Computed values

BiSbBr2 [C2/m, No. 12]; HSEsol; calculated direct band gap: 1.05 eV; volumetric mass density: 6.01 g/cc; decomposition energy ΔEd (compound minus competing phases): 127 meV atom⁻¹
RbSiH3 [P21/m]; hybrid DFT (HSE06); calculated direct band gap: 3.08 eV
silicon nitride (Si3N4) [Cmc21, No. 36]; hybrid DFT (HSE06); calculated direct band gap: 2.39 eV [measured: Si3N4 (γ, spinel, Fd-3m): band gap = 5.05 eV]
Li5Ni3O8 [Cm]; r²SCANh; calculated direct band gap: 1.83 eV; volumetric mass density: 4.50 g/cc
mercurous sulfate (Hg2SO4) [I-4m2, No. 119]; DFT (r2SCAN); calculated direct band gap: 2.64 eV
Sr2LuRuO6 double perovskite; DFT (PBE); calculated direct band gap: 0.53 eV
RbAu2Br7 [P1, No. 1]; hybrid DFT (HSE06); calculated direct band gap: 1.59 eV
Sr2ScNbO6 [P21/c]; hybrid DFT (HSE06); calculated direct band gap: 4.61 eV
CsAgO [I4/mmm, No. 139]; DFT (r2SCAN); calculated direct band gap: 1.85 eV
KSc(SO4)2 [C2, No. 5]; PBE0; calculated direct band gap: 6.62 eV; volumetric mass density: 2.77 g/cc [measured: KSc(SO4)2 (monoclinic, KFe(SO4)2 type, C2/m): density = 2.58 g/cm³ (X-ray density)]
BaSi(BO3)2 [R-3c, No. 167]; hybrid DFT (HSE06); calculated direct band gap: 6.76 eV
AgRhSe2 [R3m]; hybrid DFT (HSE06); calculated direct band gap: 1.37 eV
titanium trichloride (TiCl3) [P-31c, No. 163]; r²SCAN+rVV10; calculated direct band gap: 0.57 eV
LuCuO2 [P63/mmc]; hybrid DFT (HSE06); calculated direct band gap: 4.13 eV
BaCdO2 [P3121, No. 152]; r²SCANh; calculated direct band gap: 2.85 eV; volumetric mass density: 6.00 g/cc; decomposition energy ΔEd (compound minus competing phases): 64 meV atom⁻¹
sodium hexafluorohafnate (Na2HfF6) [P-62m, No. 189]; DFT (r2SCAN); calculated direct band gap: 8.44 eV
half-Heusler LiMgSb [F-43m]; hybrid DFT (HSE06); calculated direct band gap: 2.26 eV
LaTiTaO6 [P312]; hybrid DFT (HSE06); calculated direct band gap: 5.37 eV; volumetric mass density: 6.35 g/cc; decomposition energy ΔEd (compound minus competing phases): 5 meV atom⁻¹
strontium hydride bromide (SrHBr) [P4/nmm, No. 129]; HSE06+D3; calculated direct band gap: 4.68 eV; volumetric mass density: 4.53 g/cc; decomposition energy ΔEd (compound minus competing phases): -54 meV atom⁻¹ [measured: density = 4.22 g/cm³ (PbClF type, 298 K)]
RbNa2BO3 [Pmmn]; r²SCAN+rVV10; calculated direct band gap: 2.20 eV
ThO2 [P4/nmm]; DFT (PBE); calculated direct band gap: 2.26 eV [measured: ThO2 (fluorite (cubic), Fm-3m): band gap = 5.4 eV (single crystal, spectroscopic ellipsometry)]
PbZn2O4 [Cmmm, No. 65]; DFT (r2SCAN); calculated direct band gap: 1.35 eV
IrSiAs [Pmn21]; hybrid DFT (HSE06); calculated direct band gap: 0.86 eV
TlBF4 [Fm-3m]; hybrid DFT (HSE06); calculated direct band gap: 5.19 eV